Computed values

crystal & symmetry & case & lab value & method & remark & result \\
\hline
HfO6Pb2Zr & R3m & +2.4% equibiaxial strain in (11-20) & - & GGA-PBE & - & electron effective mass m* 0.39 m_0 \\
lead-tin yellow type I & P4_2/mbc & - & - & GGA-PBE & - & theoretical VBM–CBM gap 2.07 eV \\
LiNaNi4O6 & P-3m1 & - & - & LDA & - & total magnetic moment per atom 0.24 Bohr magnetons per atom \\
FeKO6Zr2 & P4/mmm & - & - & CHGNet 0.3.0 (machine-learned potential) & without LO-TO splitting & highest-frequency Γ mode without LO–TO splitting 785 cm^-1 \\
Co2O7Re2Sr & R32 & - & - & PBE+U & - & total magnetic moment per atom 0.00 Bohr magnetons per atom \\
rutile titania & - & -1.5% equibiaxial strain in (001) & unstrained TiO2 (P42/mnm): volume 10.41 Å³/atom (diffraction) & GFN1-xTB (tight binding) & - & volume per atom 9.1 Å3/atom \\
As3In4P & Pmm2 & - & - & GGA-PBEsol & - & θD from the mean sound velocity 246.5 K \\
yttrium oxyiodide & P4/nmm & keeping the LaOI lattice & - & HSE & - & theoretical VBM–CBM gap 4.24 eV \\
sodium hexafluoroarsenate & Fm-3m & - & - & PET-OMAD-S (machine-learned potential) & - & G_Hill 8.59 GPa; E_VRH 22.64 GPa; elastic stiffness constant C11 50.26 GPa; elastic stiffness constant C12 5.76 GPa; elastic stiffness constant C44 3.97 GPa; ν (Hill average) 0.317 \\
MnFe2Pt4Ni5 & Pmmm & -1% uniaxial strain along [100] & - & GGA-PBEsol & - & total magnetic moment per atom 1.19 Bohr magnetons per atom \\
Na2PdAgF6 & Fm-3m & - & - & GGA-PBEsol & - & volumetric mass density 4.046 g/cm³; mean distance to the closest neighbouring atom 2.251 Å; unit-cell edge length a 8.501 Å; average nearest-neighbor distance at the 12-coordinate Na site 3.007 Å \\
LiAg3Ir2O6 & C2/m & -1% uniaxial strain along [010] & - & MACE-MPA-0 (machine-learned potential) & - & energy relative to the unstrained structure 0.360 meV/atom; tension-positive uniaxial stress -0.864 GPa \\
AsNb2O10Ta & Pm & -3% strain applied along the [010] axis & - & PET-OMAD-S (machine-learned potential) & - & energy relative to the unstrained structure 7.834 meV/atom; tension-positive uniaxial stress -6.234 GPa \\
NbO7ScY2 & Cm & +2.4% equibiaxial strain in (010) & - & LDA & - & theoretical VBM–CBM gap 3.96 eV \\
MgZnO2 & P3m1 & +1.5% biaxial strain in the (0001) plane, other dimensions held & - & GGA-PBE & - & lowest ω_opt(Γ) (< 0 if imaginary) 133.1 cm^-1; mean clamped-ion dielectric constant 3.826 \\
Ge3Si5 & Cm & +3% equibiaxial strain in (100) & - & Tersoff (force field) & - & energy relative to the unstrained structure 20.13 meV/atom; mean biaxial stress (tension positive) 4.668 GPa \\
O4TiV & Cmmm & -3% strain applied along the [001] axis & - & SevenNet-l3i5 (machine-learned potential) & - & energy relative to the unstrained structure 6.903 meV/atom; tension-positive uniaxial stress -6.898 GPa \\
Mo2S3Se & - & nanosheet, both in-plane lattice constants changed by +0.8% & - & GLLB-SC & doubtful & reciprocal of the direction-averaged inverse hole effective mass 2.386 m_0 \\
palladium diselenide & - & nanosheet & - & GGA-PBEsol & - & electron effective mass m* 0.65 m_0 \\
In2SeTe & P6_3mc & - & - & rev-vdW-DF2 & - & bulk elastic modulus 23 GPa \\
O6PbSrTiZr & Pmm2 & +3% strain along [001], no Poisson relaxation & - & HSE & - & theoretical VBM–CBM gap 3.71 eV \\
strontium plumbate & I4/mcm & - & - & GGA-PBEsol & without LO-TO splitting & highest-frequency Γ mode without LO–TO splitting 623 cm^-1 \\
titanium orthosilicate & F-43m & - & - & LDA & - & volume per atom 20.0 Å3/atom \\
Mg2Se5Zn3 & R3m & - & - & r²SCAN & doubtful: it includes the strain energy of another functional's geometry & ΔEf -1.08 eV/atom \\